Compound & Space group & System & Method & Result & experiment \\
\hline
A15 Ti$_{3}$Ir & - & uniaxial strain ε = -0.8% along [111] & PBE & V/N 15.8 Å3/atom & unstrained Ti3Ir (Pm-3n): volume 15.64 Å³/atom (diffraction) \\
zinc silicon nitride & R3m & - & MS2 & average electron effective mass 0.23 m_0 & - \\
cubic FeBiO$_{3}$ & - & - & r²SCAN & DOS near E$_{F}$ (about ±0.2 eV) 0.404 states/eV per atom; electron spin polarization in an energy window around E$_{F}$ -43.41 %; maximum atom-resolved spin moment 3.360 μ_B & FeBiO3 (R3c): ordered moment 3.9 μB (for Fe, give or take 0.2, including the spin that spreads onto neighbouring oxygen, at 5 K, by inelastic neutron scattering, on a single crystal) \\
Mg$_{2}$YNbO$_{6}$ & Cc & - & PBE & ⟨d$_{NN}$⟩ (Nb site, 6-fold coordination) 2.030 Å & - \\
BaCd$_{2}$P$_{2}$ & P$\bar{3}$m1 & in the unit cell of BaCd$_{2}$As$_{2}$ & PBEsol & elastic stiffness c33 81.13 GPa; elastic stiffness c44 27.88 GPa; polycrystalline Poisson's ratio ν (Hill average) 0.200; longitudinal acoustic velocity (polycrystalline average) 3.946 km s⁻¹; polycrystalline transverse sound velocity 2.417 km s⁻¹; θ$_{D}$ from the mean sound velocity 265.0 K & - \\
C15 ZrMn2 & Fd-3m & - & PBEsol & crystal density 8.041 g/cc; mean nearest-neighbor separation 2.590 Å; lattice constant a 6.926 Å; ⟨d$_{NN}$⟩ (Mn site, 6-fold coordination) 2.449 Å & - \\
ordered Si$_{0.5}$Ge$_{0.25}$Sn$_{0.25}$ & R3m & - & PBE & V/N 24.8 Å3/atom & - \\
CaMnBi2 & I-4m2 & +4.5% uniaxial strain along [100], other dimensions held & PBEsol & maximum atom-resolved spin moment 3.689 μ_B; strain-induced change in total energy 12.97 meV/atom; uniaxial normal stress (compression negative) 3.571 GPa & unstrained CaMnBi2 (P4/nmm): ordered moment 3.68 μB (single crystal, for Mn, 50 K, single-crystal neutron diffraction) \\